Calculated properties

Within r²SCAN, intermetallic Mn4GaAl (Cmmm, no. 65) (-2.4% biaxial strain in the (001) plane) is found to have a density of electronic states g(E) within roughly 0.2 eV on either side of the Fermi level of 0.952 states/eV per atom, an E_strain of 20.03 meV per atom and a mean in-plane stress (negative in compression) of -12.61 GPa. Pb4SnSTe4 (R-3m, no. 166) (-1% biaxial strain in the (10-10) plane) was studied in GGA-PBEsol, where its E_strain equals 1.501 meV per atom and its mean in-plane stress (negative in compression) equals -0.776 GPa. Within HSE, BaSrCa2Si2 (Pmn21) is found to have a density of 3.144 g/cm³, a mean NN distance of 3.163 Å, a unit-cell parameter a of 5.000 Å, a b of 8.321 Å, a unit cell dimension c of 9.172 Å and an average distance from the Si site to its 9 nearest neighbors of 3.342 Å. MgCeSn (I4/mmm) (+1% biaxial strain in the (100) plane) was studied in r²SCAN, where its volume equals 28 Å^3/atom. CsLaTeSe (R3m) was studied in GGA-PBEsol (remark: without LO-TO splitting), where its ω_max(Γ) equals 151 cm⁻¹. NaOsF6 (R-3m) was studied in HSE12, where its reciprocal of the direction-averaged inverse hole effective mass equals 4.662 mₑ and its largest atomic spin magnetic moment equals 1.745 Bohr magnetons. intermetallic MnCuZn6 (P4/mmm, no. 123) was studied in GGA-PBEsol (remark: doubtful: it relaxed to a cell whose proportions differ from the given one's by over 8%), where its wavenumber of the lowest-lying optical phonon at the Brillouin zone centre (negative if imaginary) equals 114.1 cm⁻¹. the cesium yttrium tin chloride CsYSnCl6 (P312, no. 149) (-0.75% biaxial strain in the (0001) plane) was studied in r²SCAN, where its unit-cell parameter a equals 7.187 Å, its unit cell dimension c equals 7.617 Å, its density equals 2.696 g/cm³, its mean NN distance equals 2.765 Å, its minimum first-shell distance around Cl equals 2.648 Å and its longest center-to-vertex distance in the Cl coordination polyhedron equals 2.837 Å. Within HSEsol, intermetallic MoNb (Fd-3m, no. 227) (on the lattice of TaNb) (remark: doubtful) is found to have an average electron speed at the Fermi level of 7.482 10⁵ m/s. Within HSEsol, Pd3In (Pm-3m) is found to have a volume of 16 Å^3/atom. TaNi2Al (Immm) was studied in HSE, where its density of electronic states g(E) within roughly 0.4 eV on either side of the Fermi level equals 0.390 states/eV per atom. Within AM05, the indium tin antimonide InSnSb2 (R-3m, no. 166) is found to have a formation energy per atom of 0.0 eV per atom. wurtzite GaP (P63mc) (+1.5% biaxial strain in the (11-20) plane, other dimensions held) was studied in r²SCAN (remark: without LO-TO splitting), where its ω_max(Γ) equals 358 cm⁻¹. Experiment gives unstrained GaP (zinc blende, F-43m) a highest zone-centre phonon of 367.3 cm⁻¹ (300 K, Raman scattering). the indium gallium aluminum arsenide InGa2AlAs4 (Amm2, no. 38) was studied in r²SCAN, where its highest Γ-point phonon frequency of the simulation cell equals 353.0 cm⁻¹ and its energy relative to the composition-weighted average of In3AlAs4 and Ga3AlAs4 in their Amm2 forms equals 17.90 meV per atom. intermetallic ZrTaZn (Imma, no. 74) was studied in PET-OMAD-S (machine-learned potential), where its volume equals 18 Å^3/atom. Ca3PN3 (P4/mmm, no. 123) was studied in HSEsol, where its single-crystal elastic constant C33 equals 191.8 GPa, its single-crystal elastic constant C44 equals 68.08 GPa, its ν_VRH equals 0.198, its isotropic aggregate V_P equals 7.324 km s⁻¹, its aggregate shear-wave velocity V_S equals 4.492 km s⁻¹ and its Debye temperature (elastic) equals 598.7 K. Within optB86b-vdW, red lead (Pb3O4) (P21/c, no. 14) is found to have a theoretical smallest direct gap of 1.946 eV. RbCdIrI3BrCl2 (P1) was studied in GGA-PBEsol, where its isotropic aggregate V_P equals 1.990 km s⁻¹, its aggregate shear-wave velocity V_S equals 0.909 km s⁻¹ and its Debye temperature (elastic) equals 93.29 K. Within r²SCAN, Zn4SSe3 (P3m1) (-1.5% biaxial strain in the (0001) plane, other dimensions held) is found to have a wavenumber of the lowest-lying optical phonon at the Brillouin zone centre (negative if imaginary) of 43.78 cm⁻¹, an average high-frequency dielectric constant of 6.061, an orientationally averaged refractive index in the long-wavelength limit of 2.462 and a double refraction (n_e − n_o) of 0.037. the tantalum tungsten vanadium phosphide Ta2WVP4 (P-6m2, no. 187) was studied in AM05, where its density of electronic states g(E) within roughly 0.2 eV on either side of the Fermi level equals 0.361 states/eV per atom. Within r²SCAN, Cd2Be2S3Se (R3m, no. 160) (-1.5% uniaxial strain along [1-100]) is found to have a static dielectric constant ε_0 of 9. BaZnBO3F (P-6, no. 174) (+3% biaxial strain in the (11-20) plane) was studied in GGA-PBEsol, where its static dielectric constant ε_0 equals 13. InAl3N3Sb (Pm, no. 6) was studied in optB88-vdW (remark: doubtful: it includes the strain energy of another functional's geometry), where its formation energy per atom equals -0.7 eV per atom. Within PET-OMAD-S+D3(BJ) (machine-learned potential), Te4As3PSe2 (Cm, no. 8) is found to have a compression modulus of 55 GPa. Pd2SeS3 (P-3m1, no. 164) was studied in rVV10, where its formation energy per atom equals -0.3 eV per atom. Within r²SCAN, intermetallic FeIr2Mg3 (P4/mmm, no. 123) (remark: not the ground state) is found to have a density of electronic states g(E) within roughly 0.2 eV on either side of the Fermi level of 0.357 states/eV per atom, a spin polarization P close to the Fermi level of -21.95 % and a largest atomic spin magnetic moment of 3.155 Bohr magnetons. Si5GeSn4 (I-4m2, no. 119) (at 2 GPa) was studied in GFN1-xTB (tight binding), where its wavenumber of the lowest-lying optical phonon at the Brillouin zone centre (negative if imaginary) equals -31.85 cm⁻¹. Fe4AsP (Imma, no. 74) was studied in HSE (remark: not the ground state; doubtful: the cell isn't fully relaxed), where its volume equals 14 Å^3/atom. Within GGA-PBEsol, intermetallic MoIr2 (Cmcm, no. 63) is found to have a density of electronic states g(E) within roughly 0.2 eV on either side of the Fermi level of 0.638 states/eV per atom, an intraband plasma frequency ω_p (isotropic average) of 4.726 eV and a ρ_0λ averaged over transport directions of 11.03 10⁻¹⁶ Ω m². Within SCAN+rVV10, the radium lanthanum molybdenum oxide Ra2LaMoO6 (Fm-3m, no. 225) (-0.5% biaxial strain in the (001) plane) is found to have a volume of 16 Å^3/atom. Cu3TaS2Te2 (Cmm2, no. 35) was studied in CHGNet 0.3.0 (machine-learned potential), where its volume equals 24 Å^3/atom. Within MVS, Cd2MnI5Cl (Cm, no. 8) (+3% uniaxial strain along [100]) is found to have a theoretical band gap E_g of 2.6 eV.